First-principles data

Within PBE+D3(BJ), ordered MoSe1.5Te0.5 [P3m1] (under uniaxial strain of -1.5% in the [11-20] direction) (remark: without LO-TO splitting) is found to have a highest-frequency Γ mode without LO–TO splitting of 344 1/cm. Within PBE, ZrTa [Cmmm] (remark: without LO-TO splitting) is found to have a highest-frequency Γ mode without LO–TO splitting of 124 1/cm. Within PET-OMat-S (machine-learned potential), ordered Sn0.5Si0.5C [P3m1] (remark: without LO-TO splitting) is found to have a highest-frequency Γ mode without LO–TO splitting of 864 1/cm. Within PET-OMat-S (machine-learned potential), wurtzite CdSe [P63mc] (+2% uniaxial strain along [0001], other dimensions held) (remark: without LO-TO splitting) is found to have a highest-frequency Γ mode without LO–TO splitting of 166 1/cm. Within LDA, AgBPb [P63/mmc] (remark: without LO-TO splitting) is found to have a highest-frequency Γ mode without LO–TO splitting of 517 1/cm. Ga2PAs [P3m1] was studied in PET-OMat-S (machine-learned potential) (remark: without LO-TO splitting), where its highest-frequency Γ mode without LO–TO splitting equals 331 1/cm. Within r²SCAN, fluorite-type LuH2 ((111) biaxial strain, ε∥ = +1%, ε⊥ = 0) (remark: without LO-TO splitting) is found to have a highest-frequency Γ mode without LO–TO splitting of 1209 1/cm. Experimentally, unstrained LuH2 (Fm-3m) has a highest zone-centre phonon of 1200 cm⁻¹ (powder, Raman spectroscopy). Within revPBE, a freestanding sheet of SnTe (remark: without LO-TO splitting) is found to have a highest-frequency Γ mode without LO–TO splitting of 153 1/cm. SrLaZnSbO6 [F-43m] was studied in MACE-MPA-0+D3(BJ) (machine-learned potential) (remark: without LO-TO splitting), where its highest-frequency Γ mode without LO–TO splitting equals 780 1/cm. A freestanding sheet of PtSSe (+0.8% in-plane biaxial strain) was studied in GFN1-xTB (tight binding) (remark: without LO-TO splitting), where its highest-frequency Γ mode without LO–TO splitting equals 295 1/cm. Within PET-OMAD-S+D3(BJ) (machine-learned potential), KMgLaMoO6 [F-43m] (remark: without LO-TO splitting) is found to have a highest-frequency Γ mode without LO–TO splitting of 841 1/cm. wurtzite InN [P63mc] was studied in PBEsol (remark: without LO-TO splitting), where its highest-frequency Γ mode without LO–TO splitting equals 562 1/cm. Measurements on InN (F-43m) find a highest zone-centre phonon of 457 cm⁻¹ (film, Raman scattering). SrB6 [Pm-3m] (under uniaxial strain of -1.6% in the [110] direction) was studied in PBEsol (remark: without LO-TO splitting), where its highest-frequency Γ mode without LO–TO splitting equals 1239 1/cm. monoclinic HfO2 [P21/c] was studied in MACE-MPA-0 (machine-learned potential) (remark: without LO-TO splitting), where its highest-frequency Γ mode without LO–TO splitting equals 721 1/cm. In experiments on HfO2 (P21/c), the highest zone-centre phonon is 773 cm⁻¹ (Raman scattering). Within PET-OMat-S (machine-learned potential), Sc3BBi [Pm-3m] (remark: without LO-TO splitting) is found to have a highest-frequency Γ mode without LO–TO splitting of 491 1/cm. WMoN2 [Pmc21] was studied in SevenNet-l3i5 (machine-learned potential) (remark: without LO-TO splitting), where its highest-frequency Γ mode without LO–TO splitting equals 545 1/cm.